DFT results

crystal; symmetry; case; method; remark; result; expt.
β-B3Si; -; point defect Fe_B (site 2 of 4), on 1 of 48 sublattice sites; vdW-DF2; -; "calculated widest gap near the Fermi level 0.205 eV; calculated gap between filled and empty levels 0.205 eV"; undoped B3Si (Imma): band gap 2.0 eV (diffuse reflectance)
LaYO2Te; I4mm; point defect S_Te, on 1 of 5 sublattice sites; LDA; -; "calculated widest gap near the Fermi level 1.837 eV; calculated gap between filled and empty levels 1.837 eV"; -
Ta2Al; I41/amd; point defect Ti_Ta (next to 6 Al and 6 Ta), on 1 of 16 sublattice sites; HSE; -; density of states within about 0.4 eV of the Fermi level 0.385 states/eV per atom; -
K2VBr6; C2/m; (1 1 0) facet, 11.7 Å thick film; HSE; -; largest spin moment on one atom 1.065 μB; -
9R-BaRuO3; -; point defect S_O (site 2 of 2), on 1 of 18 sublattice sites; WC; doubtful: it includes the strain energy of another functional's geometry; substitution energy 2.40 eV; -
M-YTaO4; C2/c; point defect Pd_Ta, on 1 of 4 sublattice sites; HLE16; -; "net spin moment of the cell 1 μB; largest spin moment on one atom 0.277 μB"; -
Ag3Cu4; Cm; -; HSE; -; calculated band gap 0.00 eV; -
NaLi5O6; R32; -; GGA-PBEsol; -; static permittivity 16.1; -
In6PSb5; C2/m; (1 1 0) facet, 7.9 Å thick film; GGA-PBEsol; -; surface energy 0.31 J/m2; -
Ga2B3P5; Imm2; -; PBEsol+D3; -; calculated gap between filled and empty levels 0.111 eV; -
ramsdellite TiO2; Pnma; Te substituting for Ti, 1 in 16; HSE; -; "lattice constant a 9.468 Å; lattice constant b 2.991 Å; lattice constant c 4.946 Å; mean distance from the doped site to its 6 nearest neighbours 2.136 Å; change in volume per atom 2.788 %"; -
RuBiAs; P21/c; -; PET-MAD-S 1.6 (machine-learned potential); -; volume 21.0 Å³/atom; -
AgVF6; P42/mcm; -; HSE; -; "calculated widest gap near the Fermi level 2.505 eV; calculated gap between filled and empty levels 2.505 eV"; -
Ca6ZnAl; I4/mmm; (1 0 0) facet, 10.5 Å thick film; HSEsol; -; density of states within about 0.2 eV of the Fermi level 0.560 states/eV per atom; -
SiBiTe3; P-31m; -; HSE06+D3(BJ); -; mean electron mass 0.20 m_e; -
V2Ru3Ge2; R3m; (11-20) surface, 10.4 Å film; HISS; doubtful; calculated smallest direct gap 0.394 eV; -